First-principles data

[rev-vdW-DF2] Ge3As2Te6 (C2/m): calculated band gap = 0.00 eV
[r2SCAN+rVV10] SnMgN2 (P3m1): calculated band gap = 1.88 eV; vs experiment: SnMgN2 (alloy, Fm-3m): band gap = 2.3 eV
[r2SCAN+rVV10] PbGeTeO6 (P312): calculated band gap = 2.66 eV
[DFT-HSE06] HgBi2O4 (C2/m): calculated band gap = 2.66 eV
[DFT-HSE06] LuO2H (Amm2): calculated band gap = 4.65 eV
[DFT-HSE06] Li2H4TeO6 (C2/m): calculated band gap = 5.23 eV
[DFT-HSE06] Bi2Se3O10 (C2/c): calculated band gap = 4.97 eV
[DFT-HSE06] In3GaO6 (R3): calculated band gap = 3.01 eV
[DFT-r2SCAN] GdLa17O24ICl5 (P1): calculated band gap = 3.31 eV
[r2SCAN+rVV10] In4SiTe4 (Pa-3): calculated band gap = 1.08 eV
[DFT-HSE06] KTaSi2O7 (P4/mbm): calculated band gap = 5.33 eV
[vdW-DF-cx] MoWTe4 (Cm): calculated band gap = 0.79 eV